Computed values

Crystal & Space group & Case & Theory & Remark & Result & observed \\
\hline
Tb6Ni2Ga & Immm & - & DFT-r2SCAN & - & shear modulus 23 GPa; Young's modulus 62 GPa & - \\
titanium monosulfide & P63/mmc & spin-unpolarized & DFT-r2SCAN & - & density 4.48 g/cm³; cohesive energy 5.40 eV/atom; states at Fermi level 0.706 per eV per atom & TiS (P63/mmc): density = 4.46 g/cm³ \\
Cd2MnO4 (101) & Pbam & - & HSE06, as a correction to r2SCAN+rVV10 & - & ionisation energy by HSE06 6.18 eV; electron affinity by HSE06 at the most stable face 3.63 eV & - \\
Cs4RhO5 & P21/m & - & DFT-r2SCAN & - & volume 23.4 Å³/atom & - \\
MgHgS2 & P-4m2 & - & DFT-HSE06 & - & calculated band gap 2.08 eV & - \\
NaCl-type erbium bismuthide & - & - & the RPA on formation and cohesion (on r2SCAN's orbitals) & - & formation energy by the RPA -1.03 eV per atom & formation enthalpy = -180 kJ/mol (give or take 0.052, at 300 K, by direct isoperibolic calorimetry) \\
PaMnGe & C2/m & - & DFT-r2SCAN & - & density 11.05 g/cm³; energy above competing phases 43 meV/atom; cohesive energy 4.82 eV/atom; states at Fermi level 0.40 per eV per atom & - \\
Sc2Zr2Co2In5 (001) & P2/m & slab: large & DFT-r2SCAN & - & adsorption energy of N by r2SCAN -1.26 eV & - \\
TbTiTaO6 & Pna21 & - & DFT-HSE06 & - & energy of formation -3.34 eV/atom & - \\
Pb3TiO5 & P21/m & - & DD-RSH-CAM with spin-orbit coupling & - & calculated excess of the least direct gap over the band gap by DD-RSH-CAM 0.60 eV & - \\
Ti10VBi5 & I422 & - & DFT-r2SCAN & - & largest atomic moment 1.51 μB; magnetisation 0.00 T; size of the spin polarisation at Fermi level 0.00 %; lead of parallel spins over the best other order -74 meV per magnetic atom & - \\
CaNiGa2 (010) & Cmcm & - & DFT-r2SCAN & on (010), N next to Ca, H to Ca and Ga & barrier to splitting gaseous NH3 in r2SCAN 0.09 eV; barrier to splitting adsorbed NH3 in r2SCAN 0.91 eV; transition-state energy for splitting NH3 in r2SCAN 0.089 eV; energy of NH3's fragments side by side in r2SCAN -1.17 eV & - \\
Ni7PdSi8 & P-1 & dilute Co impurity & DFT-PBEsol & - & heat of solution of Co on Pd's site -1.41 eV; heat of solution of Co on Pd's site at saturation 0.21 eV; change of volume by one atom of Co on Pd's site -6.7 Å³ & - \\
LiAsSe2 & Cc & - & DFT-HSE06 & - & calculated band gap 1.27 eV & band gap = 1.11 eV (powder) \\
MgHgO2 & R-3m & - & B3LYP & - & volume 13.8 Å³/atom & - \\
Pt2HgPo3 & P-3m1 & - & DFT-r2SCAN & - & energy of formation -0.26 eV/atom & - \\
PbMg24Zn4Ni3O32 & I4/mmm & - & r2SCAN+U & the magnetic order is undecided & largest atomic moment 1.65 μB; magnetisation 0.04 T; lead of parallel spins over the best other order -61 meV per magnetic atom & - \\
FeCr2Te4 & C2/m & - & DFT-r2SCAN & - & shear modulus 28 GPa; Young's modulus 71 GPa & - \\
Mg2PdGa3 & Cm & - & DFT-r2SCAN & - & density 5.73 g/cm³; energy above competing phases 18 meV/atom; cohesive energy 3.04 eV/atom; states at Fermi level 0.29 per eV per atom & - \\
Y6Al2N & Fm-3m & - & r2SCAN+rVV10 & - & bulk modulus 66 GPa & - \\
SrGa2Te4 & Cccm & - & DFT-HSE06 & - & volume 33.6 Å³/atom & volume = 32.54 Å³/atom (diffraction) \\
ScSeS & P-1 & - & r2SCAN+rVV10 & - & elongation of the equilibrium shape 1.37; flatness of the equilibrium shape 1.406; share of the equilibrium shape on its main form of face 30 %; mean surface energy of the equilibrium shape 0.54 J/m²; formation energy of a 5 nm particle -1.627 eV per atom; sphericity of the equilibrium shape 0.86 & - \\
Si2BAs & I-42d & - & DFT-r2SCAN & - & energy of formation -0.09 eV/atom & - \\
RhBe16Sn15As32 (001) & P2 & - & DFT-r2SCAN & may be polar & surface energy 0.99 J/m2 & - \\